Computed values

r2SCAN+rVV10 predicts that silver bismuth selenide in P-3m1, No. 164 has a formation energy of -0.30 eV/atom. DFT (r2SCAN) predicts that AgTaO2(TeO3) in C2/m, No. 12 has a formation energy of -1.75 eV/atom. DFT (r2SCAN) gives U2V3P in P6_3/mmc, No. 194 a formation energy of -0.26 eV/atom. DFT (PBE) predicts that WRe in Pm-3m, No. 221 has a formation energy of 0.09 eV/atom. r2SCAN+rVV10 gives Ni2ZrS4 in C2/m, No. 12 a formation energy of -0.99 eV/atom. r2SCAN+rVV10 gives Ni2TeO6 in P-31m, No. 162 a formation energy of -1.03 eV/atom. DFT (r2SCAN) gives TmMgPd2H3 in R-3m, No. 166 a formation energy of -0.57 eV/atom. vdW-DF-cx gives lead(II) bromide in R-3m, No. 166 a formation energy of -0.88 eV/atom. In experiments on PbBr2 (Pnma), the formation enthalpy is -278.7 kJ/mol (standard enthalpy quoted from a thermochemical table). r2SCAN+D4 gives NSe2Br3 in P21/m a formation energy of 0.16 eV/atom. DFT (r2SCAN) predicts that NaVSiO5 in C2/c, No. 15 has a formation energy of -2.58 eV/atom. DFT (r2SCAN) gives Os2HfSi in Fm-3m, No. 225 a formation energy of -0.52 eV/atom. DFT (PBE) predicts that yttrium scandate in R-3, No. 148 has a formation energy of -3.50 eV/atom.